Q: What does PBE give for Ti3NbB4 (Pm, no. 6)?
A: The a-axis length is 4.614 angstrom, the unit cell dimension b is 3.071 angstrom, the lattice parameter c is 6.138 angstrom, the mass per unit volume is 5.342 g cm⁻³, the mean distance to the closest neighbouring atom is 2.093 angstrom and the angle between the a and c axes of the conventional cell is 90.08 degrees.

Q: What does LDA give for Zr2TiWSi4 (Pmm2, no. 25)?
A: The E_form is -0.5 eV per atom.

Task: estimate the PBE+D3(BJ) result for Ag2Ga2SSe3 (P3m1, no. 156) (in the In2Ga2SSe3 lattice).
Answer: D(E) averaged from about 0.2 eV below to about 0.2 eV above EF 0.434 states/eV per atom

Task: estimate the WC result for BaAu2Se2 (I4/mmm, no. 139).
Answer: volume per atom 24 Å^3/atom

Task: estimate the PBE result for rhombohedral Ba2BiSbO6.
Answer: a-axis length 6.143 angstrom, lattice parameter c 14.84 angstrom, mass per unit volume 7.205 g cm⁻³ and mean distance to the closest neighbouring atom 2.205 angstrom
Experiment gives Ba2BiSbO6 (R-3) a = 6.059, c = 14.781 Å (diffraction).

Q: What does HSE06 give for Sr2NiTeO6 (I4/m, no. 87) (remark: not the ground state)?
A: The theoretical bandgap energy is 3.3 eV.
In the lab, Sr2NiTeO6 (C2/m) shows an optical gap of 3.71 eV (from a Tauc plot for direct transitions, at 298 K, by diffuse reflectance, on a powder).

Q: What does PBE give for an ultrathin sheet of Bi3SbSe6 (+2% in-plane uniaxial strain perpendicular to the shortest lattice vector)?
A: The theoretical direct gap Eg,dir is 1.044 eV.

Task: estimate the PBEsol result for NaLiB2F8 (Amm2) (remark: doubtful).
Answer: harmonic mean of the directional hole effective masses 6.022 m_0

Q: What does PBE give for Sn3Ge2SiN8 (Pm, no. 6) (+1.5% uniaxial strain parallel to [100]) (remark: doubtful)?
A: The harmonic mean of the directional hole effective masses is 1.678 m_0.

Q: What does r2SCAN give for SnGe2SiO8 (Imm2, no. 44) (8 GPa)?
A: The harmonic mean of the directional hole effective masses is 1.296 m_0.

Q: What does HSE06@PBE give for B12PbSn (P4/mmm, no. 123) (12 GPa)?
A: The theoretical bandgap energy is 1.5 eV.

Q: What does GFN1-xTB (tight binding) give for Pb5STe4 (I4/mmm, no. 139) (-0.75% biaxial strain parallel to (001))?
A: The total energy per atom referenced to zero strain is 2.554 meV per atom and the direction-averaged in-plane stress σip (positive for tension) is -1.946 GPa.